{"formula": "Ge2Si4C", "sg": "Cm", "xc": "PET-OMAD-S (machine-learned potential)", "volume [Å³ per atom]": 17}
{"formula": "ordered PdNiGe0.5Si1.5", "sg": "#6", "case": "-1.2% biaxial strain in the (010) plane", "xc": "MACE-MPA-0 (machine-learned potential)", "volume [Å³ per atom]": 14}
{"formula": "D022 Mn3Ga", "case": "+2% uniaxial strain along [100]", "xc": "PBEsol", "volume [Å³ per atom]": 12}
{"formula": "NiWO4", "sg": "P2/c", "case": "-2.4% uniaxial strain along [001]", "xc": "PET-OMat-S (machine-learned potential)", "volume [Å³ per atom]": 11, "experimental value": "unstrained NiWO4 (P2/c): volume = 10.65 Å³/atom (diffraction)"}
{"formula": "ScInO3", "sg": "#194", "xc": "PET-OMAD-S (machine-learned potential)", "volume [Å³ per atom]": 13}
{"formula": "LiRh2As", "sg": "#225", "case": "at 6 GPa", "xc": "r2SCAN", "volume [Å³ per atom]": 13}
{"formula": "LaYGa2O6", "sg": "Fm-3m", "xc": "MACE-MPA-0 (machine-learned potential)", "volume [Å³ per atom]": 12}
{"formula": "fluorite titania", "sg": "#225", "xc": "r2SCAN", "volume [Å³ per atom]": 9, "experimental value": "TiO2 (P42/mnm): volume = 10.40 Å³/atom (diffraction)"}
{"formula": "BaAl2ZrO6", "sg": "#123", "xc": "PBEsol", "volume [Å³ per atom]": 10}
{"formula": "ordered W0.5Mo0.5SSe", "sg": "#187", "case": "+3% biaxial strain in the (0001) plane", "xc": "PBE+D3(BJ)", "volume [Å³ per atom]": 19}
{"formula": "LuZrPtAu3", "sg": "#8", "case": "at 4 GPa", "xc": "PBE", "volume [Å³ per atom]": 19}
{"formula": "AlSn", "sg": "P-6m2", "case": "-3% uniaxial strain along [0001]", "xc": "PET-OMAD-S (machine-learned potential)", "volume [Å³ per atom]": 24}
{"formula": "rhombohedral Sb", "sg": "R-3m", "case": "-0.5% uniaxial strain along [11-20]", "xc": "PBE", "volume [Å³ per atom]": 33, "experimental value": "unstrained Sb (R-3m): volume = 30.21 Å³/atom (299 K, diffraction)"}
{"formula": "AuFeTe2", "sg": "Cm", "case": "+1.5% uniaxial strain along [100]", "xc": "SevenNet-0 (machine-learned potential)", "volume [Å³ per atom]": 29}
{"formula": "ReMnPt4Ga2", "sg": "#166", "case": "at 1.5 GPa", "xc": "PBEsol", "remark": "doubtful: the cell may not be fully relaxed", "volume [Å³ per atom]": 15}
{"formula": "Fe4Co3Ni", "sg": "Cmmm", "case": "-0.5% biaxial strain in the (001) plane", "xc": "MEAM (force field)", "volume [Å³ per atom]": 12}
{"formula": "NbWMo2S8", "sg": "#187", "xc": "PBE+D3(BJ)", "volume [Å³ per atom]": 18}
{"formula": "LiW6Se8", "sg": "#148", "xc": "GFN1-xTB (tight binding)", "volume [Å³ per atom]": 20}
{"formula": "Bi4PO4I", "sg": "#12", "xc": "PBEsol", "volume [Å³ per atom]": 19}
{"formula": "WGa2B2", "sg": "Imm2", "case": "-1.6% biaxial strain in the (100) plane", "xc": "PBE", "volume [Å³ per atom]": 13}
{"formula": "Hf2CrCN2", "sg": "I4/mmm", "xc": "MACE-MPA-0 (machine-learned potential)", "remark": "not the ground state", "volume [Å³ per atom]": 11}
{"formula": "In2AlAs2Bi", "sg": "P3m1", "case": "at 3 GPa", "xc": "MACE-MPA-0 (machine-learned potential)", "volume [Å³ per atom]": 29}
{"formula": "Mg5ZnO6", "sg": "#65", "case": "at 2.5 GPa", "xc": "rigid-ion Morse (force field)", "volume [Å³ per atom]": 9}
{"formula": "ordered Ga1.5In0.5O3", "sg": "#8", "xc": "RPBE", "volume [Å³ per atom]": 13}